First-principles data

formula  space group  case  functional  result
LiSrAlN$_{2}$  P2$_{1}$/c, No. 14  -  an estimate of Ce³⁺'s light (PBEsol ΔSCF and a learned potential's force constants, scaled to measurement)  est. Ce(III) 5d-to-4f transition energy in emission 1.85 eV
TaRu$_{8}$Rh$_{19}$  P3m1, No. 156  -  r²SCAN  bulk modulus B 295 GPa
Bi$_{12}$RuO$_{20}$  I23, No. 197  -  r²SCAN  average volume per atom 16 Å³ per atom
YSn2Ge  Cmcm  -  r²SCAN  modulus of rigidity 43 GPa; Young's modulus 107 GPa
(N$_{2}$)(N$_{2}$O$_{4}$)  P4$_{2}$/mnm, No. 136  -  r2SCAN+rVV10  net magnetic moment μ 0.0 μ_B/atom
Be$_{3}$VN$_{3}$  P$\bar{6}$m2, No. 187  -  HSE  calculated smallest direct band-gap energy E$_{g}$,dir 1.81 eV
In$_{2}$Al$_{2}$C  R$\bar{3}$m, No. 166  (01$\bar{1}$5)-oriented surface  r²SCAN  workfunction 3.9 eV
Ti$_{4}$GaGe$_{3}$Sb$_{3}$Te  P$\bar{4}$m2, No. 115  -  GGA-PBEsol  modulus of rigidity 80 GPa; Young's modulus 191 GPa
Ca$_{23}$ZrW$_{7}$PoO$_{48}$  P$\bar{1}$, No. 2  -  r2SCANh  formation enthalpy -3.0 eV atom⁻¹
AgBiO2  C2/c  -  r²SCAN  formation enthalpy -0.8 eV atom⁻¹
Mn$_{4}$Sb$_{2}$O$_{9}$  P$\bar{1}$, No. 2  -  r2SCAN+U  maximum local magnetic moment 4.17 μ_B; μ$_{0M}$ 0.00 T; lowest energy among non-FM spin configurations, referenced to FM -33 meV per magnetic atom
Rh$_{4}$ZnTlGa$_{2}$  I4/mmm, No. 139  -  r²SCAN  net magnetic moment μ 0.0 μ_B/atom